Simulation summary

Formula & Symmetry & System & Theory & Remark & Calculated band gap [eV] & experiment \\
\hline
tetragonal ordered SrZr$_{0.5}$Ti$_{0.5}$O$_3$ & No. 123 & - & HSE06 & - & 3.8 & - \\
Co2NiSi6 & P-3m1 & (10-10) surface, 9.7 Å film & LDA & - & 0.0 & - \\
monoclinic Ta$_6$C$_5$Si & No. 12 & - & PBE & - & 0.0 & - \\
rhombohedral PbSb$_2$Te$_4$ & No. 166 & two-dimensional (2D) nanosheet, 2-layer slab & LDA (VWN) & - & 0.4 & - \\
monoclinic ordered In$_{0.4}$Ga$_{0.2}$Al$_{0.4}$As & No. 8 & (010) facet, film thickness 6.2 Å & PW91 & - & 0.4 & - \\
cubic PdTe$_2$ & No. 205 & (111) facet, film thickness 7.6 Å & PBE & - & 0.0 & bulk PdTe2 (P-3m1): band gap 0 eV (a metal, no gap) \\
In4Sb3P & P-43m & - & HSE06 & - & 0.2 & - \\
Ni & - & film, in (111) orientation,, thickness ≈ 10 Å, Au substituted for the outermost Ni & LDA & - & 0.0 & - \\
2H-SnS2 & P-3m1 & sheet, 4 layers & HSE06 & - & 2.2 & SnS2 (P-3m1): band gap 2.27 eV (monolayer) \\
rhombohedral SrHfCO & No. 160 & (11-20) facet, film thickness 3.4 Å & HSE06@PBE & - & 1.3 & - \\
tetragonal InAl$_2$PAs$_2$ & No. 119 & (100) facet, film thickness 4.1 Å & revTPSS & - & 1.6 & - \\
monoclinic BiSb$_3$Se$_4$Te$_2$ & No. 6 & two-dimensional (2D) nanosheet, number of layers: 1 & LDA & - & 0.8 & - \\
rhombohedral NaAlSSe & No. 160 & (11-20) facet, film thickness 5.4 Å & PBE0@PBE & - & 3.4 & - \\
rhombohedral ScGaZnO$_4$ & No. 160 & (11-20) facet, film thickness 4.9 Å & LDA & - & 2.6 & - \\
monoclinic NiFe & No. 10 & (001) facet, film thickness 6.2 Å & PBE & - & 0.0 & - \\
monoclinic TiSnS$_4$ & No. 10 & two-dimensional (2D) nanosheet, 2-layer slab & PBE & - & 0.0 & - \\
cubic CsTlSnCl$_6$ & No. 216 & - & HSEsol & - & 3.8 & - \\
monoclinic Hg$_3$O$_2$Cl$_2$ & No. 14 & (010) facet, film thickness 10.6 Å & HSE06@PBE & doubtful: the cells may differ in a second way, such as a distortion that only some of them made, so their differences needn't come from the stated change & 3.0 & - \\
rhombohedral ordered Sn$_{0.5}$Ge$_{0.5}$Se & No. 160 & (11-20) facet, film thickness 8.2 Å & HSE06@PBE & - & 1.3 & - \\
rhombohedral VCoNiSi$_3$ & No. 160 & - & PBE & - & 0.4 & - \\
layered hexagonal AlN & P63/mmc & (0001) surface, 6.3 Å film & HSE06@PBE & - & 4.4 & bulk AlN (phase not stated): band gap 6.2 eV (extrapolated to 0 K, Varshni fit) \\
monoclinic ordered WSe$_{0.5}$Te$_{1.5}$ & No. 12 & - & HSE06@PBE & - & 1.2 & - \\
rutile GeO$_2$ & - & (100) facet, film thickness 11.2 Å & HSE06 & - & 3.5 & bulk GeO2 (rutile, P42/mnm): optical gap 5.35 eV (direct-allowed transition) \\
rucklidgeite (PbBi2Te4) & R-3m & - & rev-vdW-DF2 & - & 0.4 & band gap 0.23 eV (an indirect gap, at 17 K, by angle-resolved photoemission, on a single crystal) \\